{"compound": "Ba2NiHg intermetallic", "space_group": "R3m, no. 160", "method": "PET-OMat-S (machine-learned potential)", "cell volume per atom [A^3/atom]": 39.0}
{"compound": "mercury rhodium fluoride HgRhF6", "space_group": "R-3, no. 148", "method": "r2SCAN", "cell volume per atom [A^3/atom]": 14.0}
{"compound": "Ba3P2", "space_group": "P-3m1", "method": "LDA", "cell volume per atom [A^3/atom]": 33.4}
{"compound": "zinc lithium vanadium oxide ZnLiVO4", "space_group": "Cmcm, no. 63", "system": "under 5 GPa pressure", "method": "r2SCAN", "cell volume per atom [A^3/atom]": 10.3}
{"compound": "MnPd2Pt intermetallic", "space_group": "P4/mmm, no. 123", "method": "MACE-MPA-0 (machine-learned potential)", "cell volume per atom [A^3/atom]": 15.3}
{"compound": "lutetium tungsten oxide LuWO4", "space_group": "P2/c, no. 13", "system": "(010) in-plane biaxial strain of +1.6%", "method": "MACE-MPA-0 (machine-learned potential)", "cell volume per atom [A^3/atom]": 12.3}
{"compound": "AuGa intermetallic", "space_group": "Pnma, no. 62", "method": "rMS-RPBEl", "cell volume per atom [A^3/atom]": 17.6, "measured": "volume 17.14 Å³/atom (diffraction)"}
{"compound": "LuYH4S4Cl2", "space_group": "Pm, no. 6", "method": "AM05", "cell volume per atom [A^3/atom]": 17.9}
{"compound": "AlLaSn intermetallic", "space_group": "P6_3/mmc, no. 194", "method": "r2SCAN", "cell volume per atom [A^3/atom]": 26.9}
{"compound": "Ge5Se6", "space_group": "C2/m, no. 12", "method": "PBEsol", "cell volume per atom [A^3/atom]": 21.9}
{"compound": "Ge4S7O", "space_group": "P1", "method": "PBEsol", "cell volume per atom [A^3/atom]": 22.4}
{"compound": "CrTiSi3C5", "space_group": "P3m1", "method": "PET-OMat-S (machine-learned potential)", "cell volume per atom [A^3/atom]": 11.2}